Calculated properties

orthorhombic Al2BP3 [Imm2, orthorhombic], +0.75% biaxial strain in the (001) plane by GGA-PBEsol => a 3.611 Å, length of lattice vector b 11.02 Å, c-axis length 5.216 Å, ρ_calc 2.523 g/cm^3, mean distance to the closest neighbouring atom 2.119 Å, shortest bond length from Al to its first coordination sphere 2.335 Å
tetragonal TiNiPd2 [P4/mmm, tetragonal], at 3 GPa by r2SCAN meta-GGA => a 3.804 Å, c-axis length 3.728 Å, ρ_calc 9.832 g/cm^3, mean distance to the closest neighbouring atom 2.663 Å, shortest bond length from Ni to its first coordination sphere 2.663 Å, longest Ni bond length in the first coordination shell 2.690 Å
monoclinic Sr2CaPbTe4 [P2/m, monoclinic], +0.5% uniaxial strain along [001] by r2SCAN meta-GGA => a 8.052 Å, length of lattice vector b 4.654 Å, c-axis length 8.128 Å, ρ_calc 5.394 g/cm^3, mean distance to the closest neighbouring atom 3.270 Å, shortest bond length from Pb to its first coordination sphere 3.277 Å
Zr2AlN [C2/m] by r2SCAN meta-GGA => a 5.610 Å, length of lattice vector b 3.237 Å, c-axis length 7.470 Å, ρ_calc 5.649 g/cm^3, mean distance to the closest neighbouring atom 2.447 Å, average distance d_avg from Al to the 12 nearest atoms 3.114 Å
PtSBr2 [P21/m], -1% biaxial strain in the (100) plane by r²SCAN+rVV10 => a 7.656 Å, length of lattice vector b 3.458 Å, c-axis length 7.547 Å, ρ_calc 6.533 g/cm^3, mean distance to the closest neighbouring atom 2.331 Å, shortest bond length from Pt to its first coordination sphere 2.280 Å
Heusler ScCo2Sn, at 5 GPa by r2SCAN meta-GGA => a 6.111 Å, ρ_calc 8.194 g/cm^3, mean distance to the closest neighbouring atom 2.646 Å, shortest bond length from Sc to its first coordination sphere 2.646 Å, longest Sc bond length in the first coordination shell 2.646 Å, relative volume change -3.241 %; vs measured: ScCo2Sn (Fm-3m) at ambient pressure: a = 6.19 Å (298 K)
rhombohedral GeSbTe3 [R3m, rhombohedral], -0.8% uniaxial strain along [1-100] by r²SCAN+rVV10 => a 4.072 Å, c-axis length 31.33 Å, ρ_calc 6.357 g/cm^3, mean distance to the closest neighbouring atom 2.916 Å, shortest bond length from Te to its first coordination sphere 2.784 Å, longest Te bond length in the first coordination shell 3.121 Å
Ga3AlNAs3 [Pm], +1% biaxial strain in the (001) plane by r2SCAN meta-GGA => a 6.272 Å, length of lattice vector b 3.786 Å, c-axis length 6.556 Å, ρ_calc 5.066 g/cm^3, mean distance to the closest neighbouring atom 2.215 Å, shortest bond length from As to its first coordination sphere 2.367 Å
rhombohedral Ga5Al2PAs6 [R3m, rhombohedral] by r2SCAN meta-GGA => a 3.988 Å, c-axis length 68.37 Å, ρ_calc 4.671 g/cm^3, mean distance to the closest neighbouring atom 2.432 Å
cubic Na3NbSe4 [I-43m, cubic] by GGA-PBEsol => a 7.352 Å, ρ_calc 3.992 g/cm^3, mean distance to the closest neighbouring atom 2.639 Å
chalcopyrite magnesium germanium diphosphide by r2SCAN meta-GGA => a 5.757 Å, c-axis length 10.62 Å, ρ_calc 3.000 g/cm^3, mean distance to the closest neighbouring atom 2.382 Å; vs measured: MgGeP2 (sphalerite, F-43m): density 2.92 g/cm³ (298 K, X-ray)
tetragonal Pt2AgAu5 [I4/mmm, tetragonal], -1% uniaxial strain along [110] by r2SCAN meta-GGA => a 5.772 Å, c-axis length 8.090 Å, ρ_calc 18.28 g/cm^3, mean distance to the closest neighbouring atom 2.863 Å, shortest bond length from Ag to its first coordination sphere 2.863 Å, longest Ag bond length in the first coordination shell 2.886 Å
trigonal Ga5Al3N6As2 [P3m1, trigonal] by GGA-PBEsol => a 3.322 Å, c-axis length 22.48 Å, ρ_calc 5.128 g/cm^3, mean distance to the closest neighbouring atom 1.995 Å
tetragonal La3Au2Zn [P4/mmm, tetragonal] by r2SCAN meta-GGA => a 3.778 Å, c-axis length 11.21 Å, ρ_calc 9.095 g/cm^3, mean distance to the closest neighbouring atom 3.252 Å, average distance d_avg from La to the 8 nearest atoms 3.260 Å
cubic BeZn3Te4 [P-43m, cubic] by r2SCAN meta-GGA => a 6.001 Å, ρ_calc 5.499 g/cm^3, mean distance to the closest neighbouring atom 2.543 Å, shortest bond length from Zn to its first coordination sphere 2.638 Å, longest Zn bond length in the first coordination shell 2.638 Å
trigonal ZrPt2S2Te4 [P3m1, trigonal], at 1.5 GPa by r²SCAN+rVV10 => a 3.829 Å, c-axis length 16.50 Å, ρ_calc 8.367 g/cm^3, mean distance to the closest neighbouring atom 2.660 Å, shortest bond length from Te to its first coordination sphere 2.641 Å, longest Te bond length in the first coordination shell 2.873 Å
tetragonal MgAl2Se4 [P-42m, tetragonal] by r2SCAN meta-GGA => a 5.464 Å, c-axis length 5.932 Å, ρ_calc 3.696 g/cm^3, mean distance to the closest neighbouring atom 2.433 Å, average distance d_avg from Se to the 3 nearest atoms 2.462 Å
In2Ga2PSb3 [Cm] by r2SCAN meta-GGA => a 14.47 Å, length of lattice vector b 4.370 Å, c-axis length 7.572 Å, ρ_calc 5.389 g/cm^3, mean distance to the closest neighbouring atom 2.564 Å, angle between the a and c axes of the conventional cell 100.1 °
BaRhCu2 [R-3m] by r2SCAN meta-GGA => a 4.298 Å, c-axis length 16.19 Å, ρ_calc 7.066 g/cm^3, mean distance to the closest neighbouring atom 2.628 Å
β-molybdenum monoboride [Cmcm, orthorhombic] by r2SCAN meta-GGA => a 3.146 Å, length of lattice vector b 8.497 Å, c-axis length 3.082 Å, ρ_calc 8.606 g/cm^3, mean distance to the closest neighbouring atom 2.081 Å, shortest bond length from Mo to its first coordination sphere 2.317 Å; vs measured: a = 3.142, b = 8.496, c = 3.072 Å (on the paper's own axes), density 8.4 g/cm³ (β)
wurtzite boron monoarsenide, at 8 GPa by r2SCAN meta-GGA => a 3.310 Å, c-axis length 5.487 Å, ρ_calc 5.468 g/cm^3, mean distance to the closest neighbouring atom 2.033 Å, shortest bond length from B to its first coordination sphere 2.033 Å, longest B bond length in the first coordination shell 2.051 Å; vs measured: BAs (zincblende, F-43m) at ambient pressure: density 5.22 g/cm³ (300 K)
monoclinic SnPt2Se6 [C2/m, monoclinic] by rVV10 => a 11.76 Å, length of lattice vector b 3.834 Å, c-axis length 10.50 Å, ρ_calc 7.445 g/cm^3, mean distance to the closest neighbouring atom 2.584 Å, angle between the a and c axes of the conventional cell 112.2 °
monoclinic Nb2Mo3 [C2/m, monoclinic] by r2SCAN meta-GGA => a 13.17 Å, length of lattice vector b 4.510 Å, c-axis length 2.799 Å, ρ_calc 9.558 g/cm^3, mean distance to the closest neighbouring atom 2.747 Å, angle between the a and c axes of the conventional cell 98.14 °
tetragonal SrCr2C2 [I4/mmm, tetragonal], -0.5% biaxial strain in the (001) plane by r2SCAN meta-GGA => a 3.658 Å, c-axis length 10.81 Å, ρ_calc 4.951 g/cm^3, mean distance to the closest neighbouring atom 2.240 Å, shortest bond length from Sr to its first coordination sphere 3.209 Å, longest Sr bond length in the first coordination shell 3.658 Å
monoclinic PbSbO2I [P21/m, monoclinic] by HSE06 hybrid DFT => a 7.405 Å, length of lattice vector b 4.186 Å, c-axis length 8.292 Å, ρ_calc 6.484 g/cm^3, mean distance to the closest neighbouring atom 2.309 Å, angle between the a and c axes of the conventional cell 103.5 °
orthorhombic columbium (Nb) [Fddd, orthorhombic] by GGA-PBEsol => a 2.733 Å, length of lattice vector b 5.338 Å, c-axis length 9.782 Å, ρ_calc 8.649 g/cm^3, mean distance to the closest neighbouring atom 2.733 Å, shortest bond length from Nb to its first coordination sphere 2.733 Å; vs measured: Nb (cubic, Im-3m): density 8.57 g/cm³ (298 K)
MoSi2-type Au2Al, +0.8% uniaxial strain along [110] by r2SCAN meta-GGA => a 3.354 Å, c-axis length 8.761 Å, ρ_calc 14.18 g/cm^3, mean distance to the closest neighbouring atom 2.730 Å, shortest bond length from Al to its first coordination sphere 2.730 Å, longest Al bond length in the first coordination shell 3.354 Å
BaAu2SiTe3Se [P1], -1.6% uniaxial strain along [100] by HSE06 hybrid DFT => a 6.911 Å, length of lattice vector b 7.141 Å, c-axis length 6.977 Å, ρ_calc 6.513 g/cm^3, mean distance to the closest neighbouring atom 2.579 Å, shortest bond length from Te to its first coordination sphere 2.523 Å
trigonal CrGa2O4 [P-3m1, trigonal] by rVV10 => a 3.212 Å, c-axis length 9.417 Å, ρ_calc 5.043 g/cm^3, mean distance to the closest neighbouring atom 1.954 Å
tetragonal trilithium niobate (Li3NbO4) [I4/mmm, tetragonal], +0.75% biaxial strain in the (110) plane by r2SCAN meta-GGA => a 4.114 Å, c-axis length 8.517 Å, ρ_calc 4.095 g/cm^3, mean distance to the closest neighbouring atom 2.005 Å, shortest bond length from O to its first coordination sphere 1.911 Å, longest O bond length in the first coordination shell 2.348 Å
tetragonal SrAuIn2Ge [I4mm, tetragonal] by r2SCAN meta-GGA => a 4.551 Å, c-axis length 11.89 Å, ρ_calc 7.915 g/cm^3, mean distance to the closest neighbouring atom 2.813 Å
SiC [P3m1] by HSE06 hybrid DFT => a 3.073 Å, c-axis length 12.57 Å, ρ_calc 3.238 g/cm^3, mean distance to the closest neighbouring atom 1.882 Å; vs measured: SiC (α (mainly 6H), P63mc): density 3216 kg/m³ (ceramic, hot-pressed, Al-based sintering aid)